r2SCAN, corrected for spin-orbit coupling predicts that spinel mercury thiochromite has an enthalpy of formation of -0.86 eV/atom.
r2SCAN+D3 gives C15 CaAl2 (Fd-3m) a K0 of 63 GPa. Experimentally, CaAl2 (Fd-3m) has a bulk modulus of 47 GPa.
HSE06 gives caesium silver antimony chloride double perovskite a theoretical smallest direct band-gap energy Eg,dir of 3.29 eV.
r2SCAN+rVV10 gives trigonal caesium bismuth bromide an energy of cohesion of 2.91 eV/atom.
PBEsol gives spinel CdCr2O4 (Fd-3m) a spin moment of chromium of 2.33 μB.
HSE06 predicts that AlB2-type titanium diboride (P6/mmm, no. 191) has a volume per atom of 8.4 Å³/atom. When TiB2 (P6/mmm) is measured, the volume is 8.55 Å³/atom (diffraction).
r2SCAN gives B2 ScIr (Pm-3m) an energy of cohesion of 6.70 eV/atom.
rev-vdW-DF2 predicts that C15 LaRh₂ (Fd3̄m, no. 227) has an enthalpy of formation of -0.70 eV/atom.
optB86b-vdW gives kagome Fe₃Sn₂ (R3̄m, no. 166) a longitudinal sound speed of 4.78 km/s, a transverse acoustic velocity of 2.68 km/s and a Debye characteristic temperature of 353 K.
B3LYP predicts that orthorhombic perovskite NaOsO₃ (remark: in its own antiferromagnetic order) has a magnetization M of 0.00 Bohr magnetons per atom.
optB86b-vdW gives tellurium(IV) chloride (C2/c, no. 15) a lattice parameter a of 16.784 angstrom, a lattice parameter b of 10.454 angstrom, a c-axis length of 14.981 angstrom and a β of 116.75 degrees.
AM05 predicts that dicesium carbonate (P2₁/c, no. 14) has a lattice parameter a of 6.192 angstrom, a lattice parameter b of 10.473 angstrom, a c-axis length of 8.199 angstrom and a β of 93.61 degrees.